LDA predicts that CuSn (space group P21/m) has a mean atomic volume of 17 Å3/atom. In experiments on CuSn (P63/mmc), the volume is 19.33 Å³/atom (diffraction).

r²SCAN gives CaZrSe2 (space group P63/mmc, hexagonal) a mean atomic volume of 23 Å3/atom.

HSE gives HgZnSn2Sb4 (space group I-4) a mean atomic volume of 33 Å3/atom.

GGA-PBEsol predicts that ordered SnS0.2Se0.8 (space group I4/mmm, tetragonal) has a mean atomic volume of 26 Å3/atom.

HSE03 gives In5N2PSb2 (space group Cm) a mean atomic volume of 24 Å3/atom.

r²SCAN gives InGa2Al3As4Sb2 (space group Cm, monoclinic) (+3% uniaxial strain along [100]) a mean atomic volume of 26 Å3/atom.

GGA-PBEsol gives K3Na6As2P (space group Immm, orthorhombic) a mean atomic volume of 24 Å3/atom.

r²SCAN predicts that In2Al2NP3 (space group Amm2, orthorhombic) has a mean atomic volume of 20 Å3/atom.

r²SCAN predicts that NiAu4Cu2 (space group I4/mmm) has a mean atomic volume of 16 Å3/atom.

r²SCAN predicts that Ca3La2 (space group C2/m, monoclinic) has a mean atomic volume of 41 Å3/atom.

HSE06+D3 gives TeSe2 (space group C2, monoclinic) (-1.6% uniaxial strain along [010]) a mean atomic volume of 30 Å3/atom.

r²SCAN gives Ti2Ge (space group Fmmm) a mean atomic volume of 16 Å3/atom.

GGA-PBEsol predicts that Y6InSnC2 (space group Fm-3m, cubic) has a mean atomic volume of 23 Å3/atom.

r²SCAN gives Mo6PtGa (space group Pm-3, cubic) a mean atomic volume of 15 Å3/atom.

r²SCAN gives ordered Mg0.5Cd0.5Te (space group P-4m2, tetragonal) a mean atomic volume of 34 Å3/atom.

HSE gives V3WSi2 (space group Fmm2, orthorhombic) a mean atomic volume of 13 Å3/atom.